compound & symmetry & case & functional & remark & result & measured \\
\hline
Pb$_{3}$GeSn$_{2}$S$_{2}$Se$_{4}$ & Amm2 & - & mBJ & - & average electron effective mass 0.43 m_e & - \\
Pt$_{7}$Cu & Fm$\bar{3}$m & - & PET-OMat-S (machine-learned potential) & - & V/N 15.2 Å³ per atom & volume 14.77 Å³/atom (diffraction) \\
Ag2CuAsTe4 & I-4 & - & MACE-MPA-0 (machine-learned potential) & - & Voigt–Reuss–Hill shear modulus 9.04 GPa; Hill Young's modulus E$_{H}$ 25.08 GPa; elastic stiffness coefficient c$_{11}$ 47.29 GPa; elastic stiffness coefficient c$_{12}$ 35.39 GPa; elastic stiffness coefficient c$_{13}$ 32.24 GPa; elastic stiffness coefficient c$_{33}$ 41.28 GPa & - \\
Ti$_{2}$ZnGa & P4/mmm & - & DFT-r2SCAN & - & V/N 15.3 Å³ per atom & - \\
SrAgSb & P6$_{3}$/mmc & - & DFT-PBEsol & without LO-TO splitting & ω$_{max}$(Γ) 163 cm⁻¹ & - \\
Au2CdGeS3Te & Cm & - & PET-OMat-S (machine-learned potential) & - & V/N 26.1 Å³ per atom & - \\
ScIn$_{2}$GaN$_{4}$ & C2/m & - & DFT-r2SCAN & - & formation enthalpy -0.50 eV/atom & - \\
Al$_{2}$S$_{3}$ & Pbcn & - & DFT-HSE06 & - & calculated energy gap 3.80 eV & Al2S3 (P61): band gap 4.1 eV \\
Cs$_{2}$KRbPt$_{2}$C$_{4}$ & Cm & - & N12 & doubtful: differences from other cells or methods may come from unequal k-meshes, smearings or other settings & highest phonon frequency at q = 0 for the cell used in the calculation 1888 cm⁻¹ & - \\
SrCa$_{3}$Hg$_{2}$Ge$_{2}$ & P$\bar{4}$m2 & - & DFT-HSE06 & - & V/N 26.9 Å³ per atom & - \\
PdO$_{2}$ & R$\bar{3}$m & - & r²SCAN+D3(BJ) & doubtful & hole conductivity effective mass (directional harmonic mean) 3.369 m_e & - \\
CsKCd$_{2}$Cl$_{4}$Br$_{2}$ & I4/mmm & - & r²SCAN+D4 & - & hole conductivity effective mass (directional harmonic mean) 0.550 m_e & - \\
VO3 & P6322 & - & DFT-PBEsol & - & magnetic moment 0.25 μB per atom & - \\
Ag$_{6}$TeSe$_{6}$ & R$\bar{3}$m & - & DFT-PBEsol & - & V/N 23.4 Å³ per atom & - \\
Zr$_{3}$PtSe$_{8}$ & P$\bar{3}$m1 & P = 3 GPa & rVV10 & - & V/N 23.4 Å³ per atom & - \\
Rb$_{2}$CsKAg$_{4}$Te$_{4}$ & C2/m & - & DFT-r2SCAN & - & formation enthalpy -0.77 eV/atom & - \\
Zr$_{3}$C$_{2}$ & P$\bar{3}$m1 & +1.5% equibiaxial strain in (11$\bar{2}$0), other strain components zero & DFT-r2SCAN & - & density of states within about 0.2 eV of the Fermi energy 0.514 states/eV per atom; E$_{strain}$ 7.294 meV atom⁻¹; average in-plane stress (σ$_{xx}$ + σ$_{yy}$)/2 (tensile > 0) 4.777 GPa & - \\
MgCd$_{2}$O$_{3}$ & Immm & - & WC & - & V/N 12.0 Å³ per atom & - \\
defect chalcopyrite ZnAl$_{2}$Te$_{4}$ & - & - & DFT-HSE06 & doubtful: it includes the strain energy of another functional's geometry & formation enthalpy -0.60 eV/atom & - \\
HfZrCO & P4/mmm & - & optB88-vdW & - & calculated energy gap 0.00 eV & - \\
RbAlC$_{2}$O$_{6}$ & R$\bar{3}$ & - & DFT-r2SCAN & - & formation enthalpy -2.11 eV/atom & - \\
Si4As7N & R3 & - & DFT-r2SCAN & - & lowest zone-center optical phonon frequency (negative if imaginary) 99.30 cm⁻¹ & - \\
Mg$_{2}$CdZn$_{3}$S$_{6}$ & P3m1 & - & MACE-MPA-0+D3(BJ) (machine-learned potential) & - & lowest zone-center optical phonon frequency (negative if imaginary) 26.36 cm⁻¹ & - \\
In$_{2}$C$_{3}$N$_{6}$ & R32 & - & DFT-r2SCAN & - & V/N 14.4 Å³ per atom & - \\